DFT results

crystal; symmetry; measured; functional; atomic volume [Å³/atom]
2H-WSe₂; P6₃/mmc; volume 20.26 Å³/atom (diffraction); optB86b-vdW; 20.6